First-principles data

Formula, Space group, Case, Method, Theoretical smallest direct gap [eV], measured
HfTi3O8, C2/m, +3% biaxial strain in the (100) plane, GFN1-xTB (tight binding), 1.326, -
rock-salt SrTe, Fm-3m, "+1.6% biaxial strain in the (001) plane, other dimensions held", GW (G₀W₀@PBE), 3.553, unstrained SrTe (Fm-3m): smallest direct gap 3.6 eV (optical spectroscopy)
ZrSiO4, Fmmm, -, PBEsol, 4.255, -
Ge4Te3S, -, freestanding sheet, PBE0@PBE, 2.028, -
trigonal CsRbSnF6, "P3m1, trigonal", -, PBEsol, 5.567, -
orthorhombic GeSi5, "Pmma, orthorhombic", at 4.5 gigapascals, GW (G₀W₀@PBE), 1.086, -
monoclinic Bi3SbTe6, "Pm, monoclinic", ε_biax = -1.5% in the (001) plane, PBE+D3(BJ), 0.272, -
orthorhombic SnGeSi2O8, "Imm2, orthorhombic", ε_biax = +1% in the (010) plane, HSE06, 4.271, -
orthorhombic Li4ZrS3O, "Cmc21, orthorhombic", -1.6% axial strain in the [100] direction, r²SCAN, 3.059, -
monoclinic Ge3Si7, "Cm, monoclinic", -, HSE06@PBE, 1.387, -
monoclinic In3GaSe4, "Cm, monoclinic", "+3.6% strain along [010], no Poisson relaxation", RPBE, 0.166, -
cubic Si3C5, "P-43m, cubic", ε_biax = -2.25% in the (001) plane, GW (G₀W₀@PBE), 1.956, -
rhombohedral Hg6SSe5, "R3, rhombohedral", constrained to the Cd6SSe5 lattice, PBE0, 0.707, -
TiO2, Fm-3m, on the lattice of HfO2, r²SCAN, 1.804, "unstrained TiO2 (anatase, I41/amd): smallest direct gap 3.5 eV"
tetragonal InAlP2, "P-4m2, tetragonal", -, B3PW91, 2.792, "Al0.5In0.5P (alloy, F-43m): smallest direct gap 2.69 eV (film, 5 K)"
ferroelectric lithium metatantalate, -, +0.5% axial strain in the [11-20] direction, PBEsol, 3.707, unstrained LiTaO3 (R3c): smallest direct gap 4.9 eV (298 K)
cubic Ba2TiSnO6, "Fm-3m, cubic", -, PBE, 2.635, -
ZnAl2O4 spinel, Fd-3m, "+3% biaxial strain in the (001) plane, other dimensions held", HSE06@PBE, 5.162, -
cubic calcium difluoride, -, ε_biax = +0.5% in the (001) plane, HSE06@PBE, 9.399, "unstrained CaF2 (fluorite, Fm-3m): smallest direct gap 11.7 eV (single crystal, Γ15-Γ1 interband transition, above exciton peak, reflection spectra)"
WMo2S6, -, freestanding sheet, GFN1-xTB (tight binding), 1.632, -
ZrSi3O8, P3, -0.8% uniaxial strain along [0001], HSE06@PBE, 6.888, -
trigonal InGa7Se8, "P3m1, trigonal", ε_biax = -3% in the (0001) plane, HSE06@PBE, 2.064, -
21R-carborundum, -, ε_biax = +1% in the (11-20) plane, PBE+D3, 2.896, "unstrained SiC (3C, F-43m): smallest direct gap 6.0 eV (298 K)"
orthorhombic Sr2ZrTiO6, "Pmna, orthorhombic", -, revTPSS, 2.177, -